Computed values

* Be3ZnSe4 (space group P3m1): PET-OMAD-S (machine-learned potential) energy of formation -0.74 eV/atom
* Al2TaCo3 (space group Cm): PET-OMat-S (machine-learned potential) shear modulus (Hill average) 62.25 GPa, Young's modulus (Hill average) 166.0 GPa, Poisson's ratio (Hill average) 0.334, longitudinal speed of sound in a polycrystal 5.330 km/s, transverse speed of sound in a polycrystal 2.663 km/s, elastic Debye temperature 378.5 K
* trigonal ordered In0.75Ga0.25Te0.5Se0.5 (space group P3m1): PET-OMAD-S+D3(BJ) (machine-learned potential) energy of formation -0.32 eV/atom
* FeCoMn2 (space group F-43m), +1% biaxial strain in the (111) plane: MACE-MPA-0 (machine-learned potential) volume 11.3 Å³/atom
* SnSeTe, sheet: GGA-PBEsol mean distance to the nearest neighbour 2.800 Å, height between the outermost atoms 3.395 Å, lattice constant a 3.914 Å, mean distance from the Sn site to its 6 nearest neighbours 2.829 Å
* tetragonal KLaBi (space group I4/mmm): PBE+D4 density of states within about 0.2 eV of the Fermi level 0.645 states/eV per atom
* KNaVO3 (space group C2/c): PBE+U energy of formation -2.31 eV/atom
* WHfTe4, sheet: GGA-PBE (remark: doubtful) work function 4.90 eV
* coesite (SiO2), under biaxial strain of +2.25% in the (001) plane, other dimensions fixed: non-SCC DFTB (tight binding) energy relative to the unstrained cell 9.414 meV/atom, mean in-plane stress, positive in tension 6.198 GPa
* WGeSi (space group I4mm), -1% biaxial strain in the (001) plane: PET-OMat-S (machine-learned potential) volume 14.3 Å³/atom
* orthorhombic Cd2ZnSTe2 (space group Imm2), -2% biaxial strain parallel to (001): PBE+D3 energy relative to the unstrained cell 3.702 meV/atom, mean in-plane stress, positive in tension -1.007 GPa
* orthorhombic Ti2Mo2CN (space group Imm2), -0.8% biaxial strain parallel to (100): GGA-PBEsol longest distance from N to its first shell of neighbours 2.099 Å, strain normal to the (100) plane 0.459 %
* cubic Si3C5 (space group P-43m): GGA-PBEsol volume 9.1 Å³/atom
* M'-YTaO4 (space group P2/c), started as Pc: GW (G0W0 from PBE) computed smallest direct gap 6.171 eV; vs lab value: YTaO4 (C2/c): optical gap 5.0 eV (single crystal, absorption edge from Tauc plots of polarized transmittance)
* rhombohedral ZrMoPtSe6 (space group R3): GGA-PBE (remark: doubtful: it includes the strain energy of another functional's geometry) energy of formation -0.59 eV/atom
* tetragonal ordered HgS0.8Se0.2 (space group I-4m2): PET-MAD-S 1.6 (machine-learned potential) energy of formation -0.23 eV/atom
* ordered NaAl0.5Ga0.5SeTe, two-dimensional structure: GGA-PBEsol computed band gap 0.00 eV
* monoclinic Ti3SeS2 (space group Cm), -0.8% axial strain in the [100] direction: GFN1-xTB (tight binding) computed band gap 0.00 eV
* LaTiO2Se (space group P4/mmm), on the lattice of LaTiO2S: PW91+U computed band gap 0.00 eV
* NaScI4, sheet: RPBE ionization energy 6.23 eV
* orthorhombic Ti2VO5 (space group Cmcm): PBE+U largest spin moment on one atom 2.320 μB
* hexagonal MoTi2C2Si (space group P-6m2): PET-OMat-S (machine-learned potential) (remark: without LO-TO splitting) top optical phonon 659 cm-1
* VSe2, two-dimensional structure: PW91 (remark: doubtful) density of states within about 0.2 eV of the Fermi level 0.470 states/eV per atom, largest spin moment on one atom 0.778 μB
* monoclinic LaLuTa2O8 (space group C2), -1.2% biaxial strain parallel to (100): r2SCAN+rVV10 (remark: doubtful) hole mass (harmonic mean over directions) 2.307 m_e